First-principles data

Ti6SiSb (Pm-3) | r2SCAN meta-GGA | net spin moment: 0.73 μ_B/atom
β-Li3PO4 | GW (G0W0 from r2SCAN) | computed band gap E_g: 9.90 eV [experiment: Li3PO4 (γ, Pnma): band gap 8.0 eV (single crystal)]
SrNi5Sn3 (Cmcm) | r2SCAN meta-GGA | E_f: -0.23 eV atom⁻¹
Fe2O3 (C2/m) | r2SCAN meta-GGA | computed minimum vertical gap between the valence and conduction bands: 1.39 eV [experiment: Fe2O3 (corundum, R-3c): smallest direct gap 2.58 eV (photoelectrochemical spectral response)]
AlSi3P (Cc) | r2SCANh | V/N: 20.5 Å3/atom
TmAgSn (P-62m) | r2SCAN meta-GGA | E_f: -0.59 eV atom⁻¹
AgSnSbTe3 (Imm2) | HSE06 hybrid DFT | computed band gap E_g: 0.00 eV
LiTaN2 (I4_1/amd) | HSE06 hybrid DFT | computed band gap E_g: 0.82 eV
KLaO2 (R-3m), gap: HSE06, wavelength: 589, thickness: 500 | r2SCAN with independent particles and HSE06's gap | high-frequency dielectric constant ε_∞ in the independent-particle approximation: 3.37
BaCo2(PO4)2 (R-3) | r2SCAN meta-GGA | V/N: 12.1 Å3/atom [experiment: volume 12.15 Å³/atom (298 K, diffraction)]
(ClO2)ClO4 (P1) | r2SCAN+rVV10 | computed band gap E_g: 1.93 eV
TlGa(SeO4)2 (P321) | r2SCAN meta-GGA | net spin moment: 0.00 μ_B/atom
CuCo2O4 (Imma) | r2SCAN meta-GGA | mass per unit volume: 6.06 g/cm3 | ΔE vs. competing phases: 81 meV/atom | crystal binding energy relative to isolated atoms: 4.64 eV atom⁻¹
Nb6AlSn (Pm-3) | DFT (PBE) | net spin moment: 0.00 μ_B/atom
KMgCl3 (Pm-3m) | r2SCAN+rVV10 | E_f: -2.27 eV atom⁻¹
K4Sb2S7 (Fmm2) | r2SCAN+rVV10 | net spin moment: 0.00 μ_B/atom
CsKFe2O4 (I-4), transition: Curie | r2SCAN fit to orders | θ_CW (fit to energies of magnetic configurations): -2061 K | spin-wave bandwidth (total-energy mapping method): 192 meV
Cd2AsP3 (Pc) | mBJ | computed TB-mBJ direct–fundamental bandgap difference ΔE_g: 0.29 eV
HgAl2PoTe3 (Cm) | r2SCAN+rVV10 | E_f: -0.35 eV atom⁻¹
CuNiGaO4 (Imma) | r2SCAN meta-GGA | E_f: -1.32 eV atom⁻¹
LiBeP (P4/nmm) | r2SCAN meta-GGA | bulk elastic modulus: 65 GPa
Sr2CrRuO6 (R-3) | DFT (PBE) | E_f: -2.11 eV atom⁻¹
InHfTaO6 (P42nm) | DFT (PBE) | mass per unit volume: 8.26 g/cm3 | ΔE vs. competing phases: 34 meV/atom | crystal binding energy relative to isolated atoms: 6.63 eV atom⁻¹
KCuAu2S2 (C2/c) | r2SCAN meta-GGA | net spin moment: 0.00 μ_B/atom